With r²SCAN, we obtain for Pd2Ni4ZnCd5 in I4/mmm a volume of 15 Å³/atom.

With MACE-MPA-0 (machine-learned potential), we obtain for Sr2Ag in Pnnm, orthorhombic a lowest optical phonon at the zone centre (negative if imaginary) of 39.64 cm⁻¹.

Calculations on AgIn5 in P-62m with DFT-LDA yield a formation energy of 0.1 eV/atom.

Calculations on ZnAlAsTe in R3m, rhombohedral with GGA-PBEsol yield an elastic Debye temperature of 286.0 K.

With HSE, we obtain for Co2NiGe2 in R3m, rhombohedral a lowest optical phonon at the zone centre (negative if imaginary) of 118.2 cm⁻¹.

With HISS, we obtain for TiSe in P63/mmc a volume of 16 Å³/atom. When it is measured, the volume is 17.06 Å³/atom (diffraction).

Calculations on TaNb3C2N2 in P3m1 with GGA-PBEsol yield a resistivity at 300 K of 25 μΩ cm.

Calculations on Sn4PbSe5 in I4/m, tetragonal with MACE-MPA-0 (machine-learned potential) yield a lowest optical phonon at the zone centre (negative if imaginary) of 13.24 cm⁻¹.

With RS-DDH, we obtain for beta-beryllium oxide (-1.2% isotropic strain within the (100) plane) a calculated band gap of 10.7 eV. In experiments on unstrained BeO (P63mc), the band gap is 10.6 eV.

Calculations on MoAlO4 in Cmmm with DFT-LDA yield a density of states within about 0.2 eV of the Fermi level of 0.225 states/eV per atom.

Calculations on RbCdInF6 in P312, trigonal with GGA-PBEsol yield a formation energy of -2.5 eV/atom.

With r²SCAN, we obtain for Li2Ga2S3Se in C2, monoclinic a mean electronic relative permittivity of 4.769 and a long-wavelength refractive index (mean over directions) of 2.184.

With HISS, we obtain for Zr3BC3 in P4/mmm, tetragonal a lowest optical phonon at the zone centre (negative if imaginary) of 147.9 cm⁻¹.

Calculations on monoclinic yttrium oxide in C2/m, monoclinic with AM05 yield a calculated band gap of 4.0 eV. Experiment gives Y2O3 (Ia-3) a band gap of 5.6 eV (approximate).

With WC, we obtain for BaMgRh2N2 in P4/mmm, tetragonal a volume of 18 Å³/atom.

Calculations on Cr2Ir in Fd-3m, cubic with AM05 yield a density of states within about 0.2 eV of the Fermi level of 0.731 states/eV per atom.

With GGA-PBEsol, we obtain for LaPtSb in P63mc, hexagonal a formation energy of -1.2 eV/atom.

With HSE, we obtain for Nb2PtPd in P4/mmm, tetragonal a density of states within about 0.2 eV of the Fermi level of 0.496 states/eV per atom, a shear modulus (Hill average) of 100.5 GPa, a Young's modulus (Hill average) of 263.4 GPa, an elastic constant C11 of 296.4 GPa, an elastic constant C12 of 232.2 GPa and an elastic constant C13 of 159.0 GPa.

With PET-OMat-S (machine-learned potential), we obtain for CsAuC2 in P4/mmm, tetragonal (remark: without LO-TO splitting) a highest zone-center phonon of 1959 cm-1. When it is measured, the highest zone-centre phonon is 1993 cm⁻¹ (powder, Raman).

With rVV10, we obtain for AsBi3P2 in Cm, monoclinic a volume of 29 Å³/atom.

Calculations on NaMoGa2F6 in Fm-3m, cubic with r2SCAN+rVV10 yield a magnetic moment of 0.3 μB/atom.

With HSE, we obtain for PdNi2Zn3 in P4/mmm, tetragonal a calculated band gap of 0.0 eV.

With GGA-PBEsol, we obtain for ZrCdIn2 in P4/mmm, tetragonal (remark: without LO-TO splitting) a highest zone-center phonon of 188 cm-1.

With HSE, we obtain for AgGeNO in Pmmn (remark: doubtful: it relaxed to a cell whose proportions differ from the given one's by over 8%) a density of states within about 0.2 eV of the Fermi level of 0.034 states/eV per atom, a shear modulus (Hill average) of 51.84 GPa, a Young's modulus (Hill average) of 135.2 GPa, a Poisson's ratio (Hill average) of 0.304, a longitudinal speed of sound in a polycrystal of 4.924 km/s and a transverse speed of sound in a polycrystal of 2.615 km/s.

With rVV10, we obtain for SnSc4Se7 in P-3m1 a formation energy of -1.4 eV/atom.

Calculations on L21 MnIr2Ga with DFT-LDA yield a density of states within about 0.2 eV of the Fermi level of 0.636 states/eV per atom, a mean Fermi velocity of 2.602 10⁵ m/s, a spin polarisation near the Fermi level of 95.07 % and a largest spin moment on one atom of 3.273 μB.

With r²SCAN, we obtain for BaCa3Zn4Ge4 in C2/m, monoclinic (ε_[001] = -1.6%, uniaxial) a lattice constant a of 18.91 Å, a lattice constant b of 4.317 Å, a lattice constant c of 7.331 Å, a density of 4.872 g/cm³, a mean distance to the nearest neighbour of 2.711 Å and a shortest distance from Ca to its first shell of neighbours of 3.150 Å.

With GFN1-xTB (tight binding), we obtain for ordered Ge0.75Sn0.25 in P-3m1, trigonal a volume of 26 Å³/atom.

With r2SCAN+SOC, we obtain for Ba2N2F in C2/c a density of states within about 0.2 eV of the Fermi level of 0.369 states/eV per atom.

Calculations on InGaNSb in Pmn21, orthorhombic with r2SCAN+SOC yield a density of states within about 0.2 eV of the Fermi level of 0.126 states/eV per atom.

Calculations on IrPt5 in C2/m, monoclinic with GGA-PBEsol (remark: without LO-TO splitting) yield a highest zone-center phonon of 201 cm-1.

With r²SCAN, we obtain for HfSi2Ge3N8 in C2/m, monoclinic an electron effective mass of 0.27 m_e.